Calculated properties

formula; symmetry; case; theory; remark; result; lab value
ordered PbS₀.₂Se₀.₈; I4/mmm; (110) face, 6.1 Å thick film; GGA-PBEsol; -; "mean distance to the nearest neighbour 2.787 Å; distance between the film's outermost nuclei 2.915 Å; shortest distance between two atoms 2.670 Å"; -
ZrTeSe; -; 2D form; HSE06; doubtful: the step to a band edge, which was taken from another method's bands, may not hold here; ionization energy 5.05 eV; -
Pb₃Sn₂S₅; C2/m; -; LDA; doubtful: it includes the strain energy of another functional's geometry; formation energy -0.56 eV per atom; -
Y3TlP4; Pm-3m; neutral P vacancy (next to 6 Y), 32-atom cell, from the pure elements; GGA-PBEsol; -; formation energy 3.06 eV; -
TaNb₅CN₂; Cm; -; GGA-PBE; -; formation energy -0.84 eV per atom; -
epsilon-indium monoselenide; P6̄m2; 2D form, layer number N = 1; LDA; -; electron affinity 4.73 eV; InSe (layered, R3m): electron affinity = 4.45 eV (few layers)
Ta₃Ge₅Si; C2; (001) face, 13.5 Å thick film; r²SCAN; -; density of states within about 0.2 eV of the Fermi level 0.496 states/eV per atom; -
SnGeS4; -; sheet; GGA-PBE; -; electron affinity 5.47 eV; -
magnesium germanium nitride (MgGeN₂); P3m1; (112̄0) face, 6.4 Å thick film; PBE+D3; -; ionization energy 4.87 eV; -
rock-salt MgSe; Fm-3m; (110) surface, 7.8 Å film; GGA-PBE; -; "mean distance to the nearest neighbour 2.585 Å; distance between the film's outermost nuclei 6.175 Å; shortest distance between two atoms 2.559 Å"; -
PdAuSn₈; C2; -; r²SCAN; -; density of states within about 0.4 eV of the Fermi level 0.393 states/eV per atom; -
ordered Sn₀.₅Ge₀.₅; R3̄m; (112̄0) face, H-terminated 4.3 Å slab; GGA-PBEsol; -; electron affinity 3.48 eV; -